First-principles data

CaLaPd₂As₂ (P3̄m1) | DFT (r2SCAN) | volume: 21.9 Å³ per atom
GeS₂-II | PET-OMat-S (machine-learned potential) | volume: 25.6 Å³ per atom; vs experiment: volume 22.88 Å³/atom (diffraction)
scheelite-type AgTcO4 (I41/a) | DFT (LDA) | volume: 12.3 Å³ per atom; vs experiment: volume 13.84 Å³/atom (100 K, diffraction)
Sr₂MgS₃ (P3̄m1) | PET-OMat-S (machine-learned potential) | volume: 24.3 Å³ per atom
Ag₃AuSe₂ (R32) | PET-OMat-S (machine-learned potential) | volume: 22.9 Å³ per atom; vs experiment: Ag3AuSe2 (I4132): volume 20.62 Å³/atom (diffraction)
Pt₄S₃Se₅ (P3m1) | r²SCAN+D3(BJ) | volume: 20.0 Å³ per atom
CaMgBiH (P4/nmm) | hybrid DFT (HSE06) | volume: 22.0 Å³ per atom
Zr₄N₃ (Cmmm) | DFT (PBEsol) | volume: 13.5 Å³ per atom
PtAgCu2 (Cmmm) | DFT (r2SCAN) | volume: 13.8 Å³ per atom
W₃P₂N (R32) | DFT (r2SCAN) | volume: 13.1 Å³ per atom
wolframite-type NiMoO4 (P2/c) | DFT (PBEsol) (remark: not the ground state) | volume: 10.2 Å³ per atom
BaCaAu₂Zn₂ (P3̄m1) | DFT (PBEsol) | volume: 23.7 Å³ per atom
Na₂Pd₃O₄ (Immm) | optPBE-vdW | volume: 12.7 Å³ per atom
Mn₆InGaC₂ (Fm3̄m), -2% uniaxial strain along [001] | HISS | volume: 14.8 Å³ per atom
Al₄NP₂As (Pmm2) | PET-OMAD-S (machine-learned potential) | volume: 17.9 Å³ per atom
In₂Al₃P₅ (I4̄m2), at 2 GPa | DFT (r2SCAN) | volume: 22.0 Å³ per atom
Ti₅Ga (Cmmm) | DFT (r2SCAN) | volume: 16.6 Å³ per atom
CaNiCu₂ (R3m) | hybrid DFT (HSE06) | volume: 17.9 Å³ per atom
LaGaOSe2 (Aem2) | SevenNet-0+D3(BJ) (machine-learned potential) | volume: 21.1 Å³ per atom
OsAsSb (Pmn2₁) | DFT (PBEsol) | volume: 19.0 Å³ per atom
Nb2V3Al (R-3m), +1.2% biaxial strain in the (11-20) plane | hybrid DFT (HSE06) | volume: 15.1 Å³ per atom
Au2MgSiTe4 (I-4) | PET-MAD-S 1.6 (machine-learned potential) | volume: 30.5 Å³ per atom
In₂SSe₂ (Imm2) | PET-MAD-S 1.6+D3(BJ) (machine-learned potential) | volume: 28.0 Å³ per atom
MoPt₄ (I4/m) | MEAM (force field) | volume: 14.9 Å³ per atom